1. WNbS3Se in R3m: rMS-RPBEl calculated E_g 0.00 eV
2. CdPd2Y3 in P4/mmm: HISS calculated E_g 0.00 eV
3. NbSbTe in P4/nmm, in the PuSbTe lattice: HSE03 calculated E_g 0.00 eV
4. Rb2CdGeSe4 in I-4, I-4 order with 33% unlike pairs: HSE06 hybrid DFT calculated E_g 1.51 eV
5. PdNb2O6 in C2/m: PBEsol+DMFT calculated E_g 1.44 eV
6. tungsten trisulfide in P-42_1m: HSE06 hybrid DFT calculated E_g 0.00 eV
7. silver tetracyanoborate in P-43m, -0.8% [001] uniaxial strain: DFT (PBEsol) calculated E_g 4.14 eV
8. bismuth disulfide in C2/m, in the SbS2 lattice: M08-HX calculated E_g 3.34 eV [experiment: BiS2 (monoclinic high-pressure phase, C2/m): band gap = 1.1 eV (powder, UV-Vis-NIR spectroscopy)]
9. TaPtS2Se2 in P2/m, at 4 GPa: HSE06+D3(BJ) calculated E_g 0.00 eV
10. Si2H2Cl4 in P2_1/c: HSE06+D3 calculated E_g 5.86 eV
11. SnGeSeTe in R3m, (10-10) in-plane biaxial strain of +2%, no out-of-plane cell relaxation: mBJ calculated E_g 0.62 eV
12. PdMo5 in P4/mmm: revTPSS calculated E_g 0.00 eV